crystal & symmetry & system & measured & theory & atomic volume [Å^3/atom] \\
\hline
WCu3 & Pmm2, #25 & - & - & EAM (force field) & 13.4 \\
SrAuPdSi2 & I-4m2, #119 & - & - & WC & 18.9 \\
NiAuCu2 & R3m, #160 & - & - & BLYP & 14.1 \\
BeGeN2 & I-42d & +1.6% biaxial strain in the (001) plane & - & r2SCAN meta-GGA & 9.4 \\
PtSn2 & I4/mcm, #140 & - & PtSn2 (Fm-3m): volume = 22.25 Å³/atom (diffraction) & DFT (PBEsol) & 20.8 \\
Al2SnSi3O11 & P1, #1 & - & - & SevenNet-0+D3(BJ) (machine-learned potential) & 13.6 \\
NiCr2SnO6 & R3 & - & - & MACE-MPA-0 (machine-learned potential) & 10.9 \\
Al2B3N5 & R3m, #160 & -1.5% biaxial strain in the (0001) plane & - & DFT-LDA & 7.3 \\
Li2Ba2ZrS5 & C2/m & - & - & r2SCAN+D3(BJ) & 22.9 \\
Cs3AgAuI & I4/mmm & - & - & AM05 & 43.3 \\
low cristobalite (silica) & - & - & volume = 14.27 Å³/atom (diffraction) & PET-MAD-S 1.6 (machine-learned potential) & 14.4 \\
cadmium diarsenide & I4122, #98 & - & - & r2SCAN meta-GGA & 25.4 \\